Computed values

r2SCAN meta-GGA predicts that tetragonal BiCoO3 (P4mm) has a density of 8.00 g/cm³, an energy above competing phases of 45 meV/atom and a cohesive energy of 4.37 eV/atom.
r2SCAN meta-GGA predicts that cubic Ba₂CaLaBi₃ (P2₁3, No. 198) has an energy of formation of -1.2 eV per atom.
anisotropic Eliashberg theory in PBEsol predicts that tetragonal Pd₅AlI₂ (I4/mmm, No. 139) has a superconducting temperature by anisotropic Eliashberg theory of 0.0 K.
PET-OMAD, anharmonic (SCPH) (on a structure that the potential relaxed and DFT didn't) predicts that Cr3Si-type Nb₃Pt (temperature: 300) has a lowest static frequency in the superlattice at 300 K by SCPH in a learned potential of 49 cm⁻¹, a static frequency of the softest mode that doubles the cell at 300 K by SCPH in a learned potential of 65 cm⁻¹, an anharmonicity σ at 300 K by SCPH in a learned potential of 0.16, a vibrational free energy at 300 K by SCPH in a learned potential of -34.1 meV per atom and a temperature from which it is stable by SCPH in a learned potential of 0.0 K.
Experimentally, TiCo (Pm-3m) has a formation enthalpy of -82.6 kJ/mol (298 K, direct synthesis calorimetry). r2SCAN meta-GGA predicts that B2 TiCo (Pm-3m, No. 221) has an energy of formation of -0.4 eV per atom.
a learned potential, which relaxed it where DFT didn't predicts that trigonal BaNH (P-3m1, No. 164) has a volume, as a learned potential alone relaxes it of 20.25 Å³ per atom, a formation energy, as a learned potential alone relaxes it of -0.413 eV per atom and an energy above rivals, as a learned potential alone relaxes it of 274 meV per atom.
r2SCAN+rVV10 gives monoclinic InSiHSe₄ (P2, No. 3) a calculated least direct gap of 1.74 eV.
r2SCAN+rVV10 predicts that tetragonal OsO₂F (P4/mmm, No. 123) has a density of 7.23 g/cm³, a cohesive energy of 5.04 eV/atom and a states at Fermi level of 0.406 per eV per atom.